Calculations on C14 Os₂Y (P6₃/mmc) with LAK yield a formation energy from the elements of -0.3 eV atom⁻¹. When it is measured, the formation enthalpy is -74.4 kJ/mol (powder, direct synthesis calorimetry at 1473 K). With G0W0@HSE06, we obtain for delta-Er₂S₃ (structure from r2SCAN relaxation) (remark: 4f levels left out) a calculated band gap of 3.0 eV. When it is measured, the band gap is 2.58 eV (monoclinic, single crystal). Calculations on body-centered tetragonal NbO₂ (I4₁/a) (structure from r2SCAN relaxation) with r2SCAN with independent particles and r2SCAN's gap (remark: at long wavelengths) yield a RI of 3.23 and an optical anisotropy Δn of 0.269. With revPBE+D3, we obtain for ZnHoCsTe₃ (Cmcm) (remark: 4f levels left out) a calculated direct gap Eg^dir of 1.36 eV. Experiment gives it a band gap of 2.12 eV (orthorhombic, approximate). With optB86b-vdW, we obtain for LaAuSb2 (P4/nmm) a cell length a of 4.465 Å and a c-axis length of 10.409 Å. In the lab, LaAuSb2 (P4/nmm) shows a = 4.436, c = 10.432 Å (diffraction). With rev-vdW-DF2, Reuss's bound, as under hydrostatic pressure, we obtain for K2Mg(CO3)2 (R-3m) a compression modulus of 53 GPa. When it is measured, the bulk modulus is 57 GPa (single crystal, synchrotron single-crystal XRD in a diamond-anvil cell). Calculations on tetragonal Ru₂Ge₃ (structure from r2SCAN relaxation) with HSE06 yield a calculated band gap of 0.8 eV. As measured, it has a band gap of 0.34 eV (tetragonal (high-temperature), high-temperature phase, from resistivity, resistivity vs temperature). With RPBE, we obtain for brucite MgO₂H₂ (remark: it relaxed far from the starting structure) a formation energy from the elements of -1.6 eV atom⁻¹. As measured, it has a formation enthalpy of -924.8 kJ/mol (298.15 K, assessed experimental reference value). With r2SCAN+D4, we obtain for La5Ge3 (P63/mcm) an average volume per atom of 30 Å^3/atom. Calculations on SnZr₂C MAX phase (P6₃/mmc) with PBE yield a compression modulus of 129 GPa. Calculations on KSb (P2₁/c) with PBE yield a cell length a of 7.291 Å, a b of 7.086 Å, a c-axis length of 13.570 Å and an angle β between lattice vectors a and c of 114.97 degrees. In the lab, KSb (P21/c) shows a = 7.156, b = 6.917, c = 13.355 Å (diffraction, on the paper's own axes). With BEEF-vdW, we obtain for triclinic WCuO₄ a spin magnetic moment μS on the copper atom of 0.57 Bohr magnetons. When it is measured, the ordered moment is 0.67 μB (for Cu). Calculations on LBO (LiB₃O₅) (Pna2₁) with revPBE (remark: it relaxed far from the starting structure) yield a calculated band gap of 6.5 eV. In experiments on it, the band gap is 7.78 eV (298 K, direct). With PBE0, we obtain for Al₂FeO₄ (Fd-3m) a calculated band gap of 4.2 eV. Calculations on monticellite (CaMgSiO4) (Pnma) with RPBE yield a compression modulus of 90 GPa. In the lab, it shows a bulk modulus of 113 GPa (monticellite, 300 K). With r2SCAN+U, we obtain for monoclinic CuO (C2/c) an average volume per atom of 11 Å^3/atom. Measurements on it find a volume of 10.11 Å³/atom (diffraction). Calculations on cubic ZnTe with revTPSS yield a second-order elastic constant C33 of 66.4 GPa, a second-order elastic constant C44 of 31.0 GPa and a second-order elastic constant C66 of 31.0 GPa. When it is measured, the C44 is 31.2 GPa (300 K). With PBEsol, we obtain for tetragonal ADA (NH₆AsO₄) a cell length a of 7.488 Å and a c-axis length of 8.155 Å. As measured, it has a = 7.7, c = 7.716 Å (KDP type, 298 K). With r2SCAN, we obtain for 1T-TiSe₂ a cell length a of 3.562 Å and a c-axis length of 6.311 Å. When it is measured, a = 3.53 Å (hexagonal). Calculations on Ni3S2 (R32) with vdW-DF2 yield a longitudinal acoustic velocity (vL) of 5.24 km/s, a shear sound velocity of 2.75 km/s and a Debye temperature θD of 370 K. With r2SCAN0, we obtain for diopside (CaMgSi2O6) (C2/c) an effective isotropic shear modulus μ of 77.1 GPa, a Young's modulus (isotropic average) of 191 GPa, an isotropic Poisson ratio ν of 0.237, a second-order elastic constant C11 of 223 GPa, a second-order elastic constant C12 of 78.1 GPa and a second-order elastic constant C13 of 61.8 GPa. As measured, it has a shear modulus of 73 GPa (powder, ultrasonic interferometry), a Young's modulus of 165 GPa (diopside, polycrystal, quasi-isotropic average) and a Poisson's ratio of 0.25 (diopside, isotropic Voigt-Reuss-Hill average from single-crystal elastic constants). With PBE0, we obtain for Ti₃O₇H₂ (C2/m) a calculated band gap of 5.7 eV. In experiments on Ti3O7H2 (layered trititanate, C2/m), the band gap is 3.65 eV (nanostructure, UV-vis diffuse reflectance). Calculations on spessartine (Al₂Mn₃Si₃O₁₂) with vdW-DF3-opt2 yield an effective isotropic shear modulus μ of 84.8 GPa, a Young's modulus (isotropic average) of 218 GPa, an isotropic Poisson ratio ν of 0.283, a second-order elastic constant C11 of 286 GPa, a second-order elastic constant C12 of 108 GPa and a second-order elastic constant C13 of 108 GPa. Experiment gives it a shear modulus of 93.35 GPa (garnet, single crystal, 298 K, Hill average of single-crystal constants, resonance), a Poisson's ratio of 0.274 (garnet, 298 K, Hill average from single-crystal constants, resonance), a C11 of 310 GPa (295 K, Brillouin scattering) and a C12 of 113.5 GPa (spessartite, garnet, single crystal, 298 K, 95 mol% spessartite). With r2SCANh, we obtain for zinc-blende BP (F-43m) a TO phonon frequency at Γ of 833 cm^-1. In experiments on BP (F-43m), the zone-centre TO phonon is 101.7 meV, or 820.3 cm⁻¹ (zincblende, 300 K). Calculations on cyanospinel K₂ZnC₄N₄ with LDA yield an average volume per atom of 20 Å^3/atom. As measured, it has a volume of 22.41 Å³/atom (diffraction). Calculations on LiN₃ (C2/m) with RPBE, Reuss's bound, as under hydrostatic pressure yield a compression modulus of 26 GPa. Measurements on it find a bulk modulus of 19.1 GPa (equation of state). Calculations on Mg10Si3O14(OH)4 (Pnn2) with RPBE yield an average volume per atom of 9 Å^3/atom. Experimentally, Mg10Si3O14(OH)4 (Pnn2) has a volume of 8.94 Å³/atom (diffraction). With HSE06, we obtain for rock-salt PbTe a Debye temperature θD of 185 K. Experimentally, PbTe (Fm-3m) has a Debye temperature of 130 K (rock salt, 300 K). Calculations on B20 FeGe (P213) with BEEF-vdW yield a formation energy from the elements of 0.0 eV atom⁻¹. Calculations on monoclinic GaTe (C2/m) with B3LYP (remark: it relaxed far from the starting structure) yield a formation energy from the elements of -0.5 eV atom⁻¹. In the lab, it shows a formation enthalpy of -78 kJ/mol (298 K, calorimetry). Calculations on TeCl₄ (C2/c) with r2SCAN+D4 yield a formation energy from the elements of -0.8 eV atom⁻¹. As measured, it has a formation enthalpy of -324 kJ/mol (298 K). Calculations on beta-SiC with r2SCAN+D3 (remark: without LO-TO splitting) yield a maximum zone-center phonon frequency (no LO-TO splitting) of 807 cm^-1. In the lab, it shows a highest zone-centre phonon of 797.5 cm⁻¹ (3C (zinc blende), 292 K, FTIR reflectance).